BLYP+D3 run on sodium magnesium aluminum selenide NaMg2AlSe4 in I-42m, (100)-oriented surface, 6.3 Å slab finished: electron affinity = 3.19 eV
TM run on CsRh2As2 in I4/mmm finished: density of states within about 0.2 eV of the Fermi energy = 0.318 states/eV per atom
GGA-PBEsol run on Hf5In2 intermetallic in P-1, Ga-on-In substitution, 1 out of 8 finished: substitution energy = -0.20 eV
HSE run on Cs2NaMnH6 in P-3m1 finished: ΔEf = -0.15 eV per atom
HISS run on Rb2N3I in P4/mbm finished: theoretical lowest direct band-gap energy E_dir = 5.659 eV
PET-OMat-S+D3(BJ) (machine-learned potential) run on ordered HfS1.5Se0.5 in P3m1, Cl-on-S substitution (site 1 of 3), 1 out of 12 finished: substitution energy = -0.28 eV
SCAN run on C40 TaGe2 finished: volume per atom = 15.7 Å³ per atom [experiment: volume 15.79 Å³/atom (diffraction)]
r2SCAN+D3(BJ) run on bismuth telluride Bi2Te3, neutral Te vacancy defect (site 3 of 3) in a sheet, 30-atom host supercell finished: VBM depth below vacuum = 4.95 eV
HSE run on strontium cadmium germanide SrCd2Ge2 in I4/mmm, (100)-oriented surface, 6.7 Å slab finished: density of states within about 0.2 eV of the Fermi energy = 0.351 states/eV per atom
r²SCAN run on Sr2OTe(110) surface in Cmcm, 8.1 Å slab finished: electron affinity = 1.79 eV
LDA run on Mo3S3Se2Te in P3m1, neutral Te self-interstitial, 36-atom host supercell finished: total spin moment per cell = 0.032 Bohr magnetons, highest spin magnetic moment among all atomic sites = 0.009 Bohr magnetons
optB86b-vdW run on Sc3Pd2Cu intermetallic in P4/mmm, (110)-oriented surface, 9.2 Å slab (remark: doubtful) finished: density of states within about 0.2 eV of the Fermi energy = 0.746 states/eV per atom
AM05 run on body-centered cubic Ta, Cr at a substitutional site, 1 out of 32 finished: density of states within about 0.4 eV of the Fermi energy = 1.278 states/eV per atom
MS-B86bl run on RhPt3Al4 in R3, neutral Rh vacancy, 32-atom cell, from the pure elements (remark: doubtful: it includes the strain energy of another functional's geometry) finished: formation energy = 1.85 eV
HISS run on Mg5Rh4In intermetallic in P4/mmm, (110)-oriented surface, 6.6 Å slab (remark: doubtful: it includes the strain energy of another functional's geometry) finished: surface energy = 1.48 J m⁻²
HSE run on Al5GaN4P2 in Cm finished: theoretical largest Eg near the Fermi energy = 1.188 eV, theoretical gap between the highest occupied and lowest unoccupied levels = 1.188 eV
r²SCAN run on Y3Ni2CuAl3 intermetallic in P-62m finished: unit-cell parameter a = 6.931 angstrom, lattice parameter c = 3.960 angstrom, mass density = 5.329 g/cm^3, average nearest-neighbour interatomic distance = 2.701 angstrom, shortest interatomic distance = 2.571 angstrom
r²SCAN run on Mg5ZnO6 in P-3m1, neutral Mg vacancy (site 2 of 3), 48-atom cell (remark: doubtful: the moment doesn't fit the electron count, so bands are partly filled on this k-mesh) finished: total spin moment per cell = 1.813 Bohr magnetons, highest spin magnetic moment among all atomic sites = 0.278 Bohr magnetons
r2SCAN+D3(BJ) run on gamma-InSe, Zn-on-Se substitution (site 2 of 2), 1 out of 14 (remark: doubtful) finished: substitution energy = 3.37 eV
r2SCAN+SOC run on CaAuBi2 intermetallic in P4/nmm, (101)-oriented surface, 12.6 Å slab finished: E_vac − EF = 4.07 eV
GGA-PBEsol run on Sb4Te3 in R-3m, Ir-on-Sb substitution (3-fold site), 1 out of 16 finished: theoretical gap between the highest occupied and lowest unoccupied levels = 0.000 eV
HISS run on orthorhombic InLiS2(100) surface, 10.3 Å slab finished: theoretical electronic band gap = 3.27 eV [experiment: bulk InLiS2 (Pna21): band gap 3.56 eV (298 K)]
r²SCAN run on WPt3Ni intermetallic in C2/c, (001)-oriented surface, 8.8 Å slab finished: E_vac − EF = 5.38 eV
TASK run on Tl2SeI4(101) surface in I4/mmm, 17.6 Å slab finished: electron affinity = 3.49 eV